Calculations on IrCeGe3 (space group I4mm, tetragonal) with HISS yield an average DOS within approximately ±0.2 eV of the Fermi level of 0.209 states/eV per atom, a spin polarisation near the Fermi level of -3.60 % and a highest spin magnetic moment among all atomic sites of 0.993 μB. As measured, IrCeGe3 (I4mm) has an ordered moment of 0.62 μB (for Ce, 1.5 K, powder neutron diffraction).
With DFT-r2SCAN, we obtain for the (1 0 0) surface plane of Na2CrO4 (disodium chromate) (space group I-42m, tetragonal) (d_slab = 13.8 Å) a surface energy σ of 0.3 J/m².
Calculations on a neutral Sn-on-Se antisite (site 1 of 3) in Sc6SnSe5 (space group C2/m) (36-atom cell) with DFT-r2SCAN yield an average outward relaxation of the first-neighbor shell around the defect of 0.055 Å and a largest atomic shift in the host crystal of 0.064 Å.
Calculations on a MgLiFrTe2(1 0 0) slab (space group I-4m2, tetragonal) (d_slab = 11.5 Å) with DFT-HSE06 (remark: doubtful: the cells may differ in a second way, such as a distortion that only some of them made, so their differences needn't come from the stated change) yield a calculated bandgap energy of 2.2 eV.
With DFT (LDA), we obtain for tin incorporated on the bismuth sublattice in a sheet of BiZnCu (1/8 substitution) (remark: doubtful: it includes the strain energy of another functional's geometry) a substitutional energy of 0.2 eV.
Calculations on a (010)-oriented film of CuInS2 (copper indium disulfide) (about 8 Å thick, orientation given in the ordered crystal's axes, with selenium in place of the outermost sulfur) with MGGAC yield an E_vac − E_VBM of 5.4 eV.
Calculations on strontium incorporated on the barium sublattice (9-fold site) in orthorhombic barium digermanide (1/16 substitution) with DFT-HSE06 (remark: doubtful: it includes the strain energy of another functional's geometry) yield a substitutional energy of 0.2 eV.
With DFT (LDA), we obtain for a neutral fluorine interstitial in K2IrF6 (potassium hexafluoroiridate(IV)) (space group P-3m1, trigonal) (27-atom cell, chemical potentials of the pure elements) (remark: doubtful: it includes the strain energy of another functional's geometry) a formation energy E_f of -1.2 eV.
With DFT (LDA), we obtain for iodine incorporated on the selenium sublattice in Cd4SSeTe2 (space group Amm2, orthorhombic) (1/4 substitution) a calculated widest gap in the density of states around EF of 0.280 eV and a calculated electronic gap between occupied and empty levels of 0.000 eV.
With DFT-PBEsol, we obtain for SnCa6GeO2 (space group Pmma, orthorhombic) an average volume per atom of 21 Å³/atom.
With DFT-PBEsol, we obtain for a neutral interstitial oxygen atom in Al3CoTa2 (space group P63/mmc, hexagonal) (supercell of 36 atoms) an average DOS within approximately ±0.4 eV of the Fermi level of 0.635 states/eV per atom.
Calculations on the (110) surface of Y2ZnIn (space group P4/mmm) (7.6 Å film) with PET-MAD-S 1.6 (machine-learned potential) yield a surface energy σ of 1.1 J/m².